Compound & Space group & System & Method & Bulk elastic modulus [GPa] & lab value \\
\hline
Ga$_2$InN$_3$ & P3m1 & - & GGA-PBEsol & 165 & - \\
Ru$_3$Rh & Pm$\bar{3}$m & - & MACE-MPA-0 (machine-learned potential) & 331 & - \\
hcp Hf & P63/mmc & - & GGA-PBEsol & 115 & bulk modulus = 109 GPa (hcp) \\
TiRu$_2$Ta & P4/mmm & - & PET-OMat-S (machine-learned potential) & 226 & - \\
AlB2-type ZrB2 & P6/mmm & - & GGA-PBEsol & 251 & bulk modulus = 215 GPa (AlB2 type) \\
PtNiAl3 & P3m1 & - & GGA-PBEsol & 151 & - \\
Ag$_2$Ga$_3$ & P$\bar{3}$m1 & - & PET-OMat-S (machine-learned potential) & 65 & - \\
Cu$_2$Sb & P4/nmm & - & GGA-PBEsol & 110 & - \\
Na2PtH4 & I4/mmm & +2% biaxial strain in the (001) plane & GGA-PBEsol & 22 & - \\
AlB2-type TaB$_2$ & - & at 9 GPa & GGA-PBEsol & 356 & TaB2 (AlB2-type hexagonal, P6/mmm): bulk modulus = 336.3 GPa (powder, equation of state from high-pressure X-ray diffraction) \\
Be$_5$Co & F$\bar{4}$3m & - & GGA-PBEsol & 155 & - \\
half-Heusler YNiBi & F-43m & - & PET-OMAD-S (machine-learned potential) & 87 & - \\
wurtzite ZnS & - & - & GGA-PBEsol & 79 & bulk modulus = 76 GPa (single crystal) \\
Sc$_2$AlN$_3$ & I4/mmm & +4.5% uniaxial strain along [001] & GGA-PBEsol & 189 & - \\
beta-AgI & - & at 1 GPa & GGA-PBEsol & 39 & AgI (wurtzite, P63mc) at ambient pressure: bulk modulus = 23.84 GPa (298 K, adiabatic, Hill average of measured single-crystal constants, ultrasonic pulse) \\
α-GeTe & R3m & -2% uniaxial strain along [1-100] & GGA-PBEsol & 45 & unstrained GeTe (rhombohedral, R3m): bulk modulus = 38.7 GPa (ceramic, 300 K, derived from ultrasonic sound velocities) \\
SrCaPd$_4$P$_4$ & Cmmm & - & GGA-PBEsol & 123 & - \\
HfTiN & Pmn2$_1$ & - & GGA-PBEsol & 204 & - \\
ScAlP$_2$ & P$\bar{4}$m2 & - & GGA-PBEsol & 75 & - \\
Zn$_2$TeSe & P$\bar{4}$m2 & - & PET-OMAD-S (machine-learned potential) & 55 & - \\
Ni$_3$Ti$_2$S$_2$ & R$\bar{3}$m & - & GGA-PBEsol & 149 & - \\
Be & P63/mmc & - & GGA-PBEsol & 124 & bulk modulus = 119 GPa (isothermal) \\
hcp Cd & P6$_3$/mmc & at 1 GPa & GGA-PBEsol & 62 & Cd (hcp, P63/mmc) at ambient pressure: bulk modulus = 46 GPa (isothermal) \\
AlB2-type VB$_2$ & P6/mmm & at 15 GPa & PET-OMAD-S (machine-learned potential) & 315 & VB2 (P6/mmm): bulk modulus = 262 GPa (high-pressure X-ray diffraction) \\
In & Cmce & - & GGA-PBEsol & 39 & In (tetragonal, I4/mmm): bulk modulus = 41.1 GPa (298 K) \\
Li3In2 & R-3m & - & GGA-PBEsol & 34 & - \\
BaAlGa & P$\bar{6}$m2 & - & GGA-PBEsol & 40 & - \\
γ-CuBr & F-43m & at 1 GPa & GGA-PBEsol & 60 & CuBr (F-43m) at ambient pressure: bulk modulus = 38.7 GPa \\
MgZnSe$_2$ & P6$_3$mc & - & PET-OMAD-S+D3(BJ) (machine-learned potential) & 57 & - \\
Zr3NbC4 & Pm-3m & - & GGA-PBEsol & 256 & - \\
B2NP & P3m1 & +1.8% shear strain between [11-20] and [1-100] & GGA-PBEsol & 221 & - \\
KTaS$_3$ & Pm$\bar{3}$m & - & r2SCAN+rVV10 & 92 & - \\